First-principles data

When unstrained RuAl (Pm-3m) is measured, the volume is 13.39 Å³/atom (diffraction). We ran PET-MAD-S 1.6 (machine-learned potential) on B2 RuAl (+1% (111) biaxial strain) and found that its mean atomic volume is 13.4 A^3/atom.
When ordered Mg0.5Zn0.5O (space group P4/mmm) (+2% (001) biaxial strain) is calculated with DFT-PBE, the lowest zone-center optical phonon frequency (negative if imaginary) is 155.4 1/cm and the average ε∞ is 4.374.
Experimentally, FeNi (alloy, Fm-3m) has an ordered moment of 2.6 μB (for Fe, neutron diffuse scattering). We ran LDA (VWN) on FeNi (space group R-3m) and found that its DOS near EF (about ±0.2 eV) is 0.961 states/eV per atom, its average Fermi velocity is 3.331 10⁵ m/s, its spin polarization ratio near the Fermi energy is -52.95 % and its largest atomic spin magnetic moment is 2.483 μ_B.
When LuBiAl2O6 (space group P4/mmm) is calculated with SevenNet-0 (machine-learned potential) (remark: without LO-TO splitting), the top zone-centre optical mode is 830 1/cm.
We ran DFT-PBEsol on ordered Sn0.25Si0.75O2 (space group P2/m) (+0.8% (001) biaxial strain) and found that its maximum first-shell Si–neighbour separation r_max is 1.842 Å and its strain perpendicular to the (001) plane is -0.797 %.
When V3MoO6 (space group R3) is calculated with DFT-PBEsol, the DOS near EF (about ±0.2 eV) is 0.333 states/eV per atom, the spin polarization ratio near the Fermi energy is 42.42 % and the largest atomic spin magnetic moment is 1.224 μ_B.
Experimentally, CdS (F-43m) has a volume of 24.81 Å³/atom (diffraction). We ran DFT-r2SCAN on zinc-blende CdS (space group F-43m) and found that its mean atomic volume is 25.3 A^3/atom.
When InGaN2 (space group R3m) (+1% uniaxial strain along [0001], other dimensions held) is calculated with DFT-PBEsol, the strain energy is 1.199 meV atom⁻¹ and the uniaxial normal stress (compression negative) is 3.128 GPa.
When Ga4AlAs5 (space group Imm2) is calculated with DFT-PBEsol, the length of lattice vector a is 4.028 Å, the lattice parameter b is 20.11 Å, the c-axis length is 5.682 Å, the theoretical density is 4.909 g/cc, the mean NN distance is 2.461 Å and the minimum first-shell coordination distance d_min of Ga is 2.463 Å.
When Ge2Ga2S5 (space group P-3m1) is calculated with LDA+SOC, the DOS near EF (about ±0.2 eV) is 0.110 states/eV per atom.
We ran SevenNet-l3i5 (machine-learned potential) on MnNi3O4 (space group P2/m) (+1% (001) biaxial strain) and found that its mean atomic volume is 10.0 A^3/atom.
We ran DFT-PBE on RbTlBi2O4 (space group C2) (remark: doubtful: the k-points may have missed a band edge, or a crossing of bands) and found that its me* is 0.61 m_e.
When unstrained CuBr (F-43m) is measured, the highest zone-centre phonon is 135 cm⁻¹ (77 K, inelastic neutron scattering). We ran GFN1-xTB (tight binding) on zinc-blende CuBr (-1% [111] uniaxial strain) (remark: without LO-TO splitting) and found that its top zone-centre optical mode is 170 1/cm.
We ran DFT-PBEsol on Mo2ZrCN2 (space group I4/mmm) and found that its mean atomic volume is 10.7 A^3/atom.
When ordered Rb0.5K0.5AlF4 (space group Cmmm) is calculated with DFT-PBEsol, the mean atomic volume is 13.4 A^3/atom.
We ran DFT-PBE on CrNbO2S2 (space group Cmmm) and found that its magnetic moment per atom is 0.46 μB/atom.
We ran DFT-r2SCAN on RuMoCN (space group P63mc) and found that its formation energy is 0.16 eV per atom.
We ran DFT-PBEsol on Si3GeSn2 (space group P3m1) (remark: doubtful: it includes the strain energy of another functional's geometry) and found that its formation energy is 0.16 eV per atom.
When ordered AlP0.25As0.75 (space group Amm2) (under +5.4% shear between [001] and [010]) is calculated with DFT-PBE, the strain energy is 11.07 meV atom⁻¹ and the shearing stress (τ) is 2.879 GPa.
When CdSiBi2 (space group P-4m2) is calculated with DFT-PBE, the DOS near EF (about ±0.2 eV) is 0.515 states/eV per atom.
When RbK2CrO3 (space group C2/m) is calculated with DFT-r2SCAN, the magnetic moment per atom is 0.00 μB/atom.
We ran MACE-MPA-0 (machine-learned potential) on Pt6TeSe5 (space group R32) and found that its lowest zone-center optical phonon frequency (negative if imaginary) is 21.81 1/cm.
We ran DFT-PBE on Pb6C5Ge (space group Cm) and found that its mean distance between the Pb site and its first-shell neighbors is 2.350 Å.
We ran PET-OMat-S (machine-learned potential) on ScV2N2I (space group P-6m2) and found that its C44 is 53.99 GPa, its Poisson's ratio νH in the Hill approximation is 0.227, its longitudinal wave velocity of the polycrystalline aggregate is 5.990 km s⁻¹, its shear sound speed (polycrystalline) is 3.562 km s⁻¹ and its Debye temperature (elastic) is 484.9 K.